First-principles data

crystal & system & method & atomic volume [Å^3/atom] & lab value \\
\hline
gamma-brass (Cu₅Zn₈) & ε_biax = +1% in the (001) plane & PET-OMat-S (machine-learned potential) & 13.6 & unstrained Cu5Zn8 (I-43m): volume 13.46 Å³/atom (diffraction) \\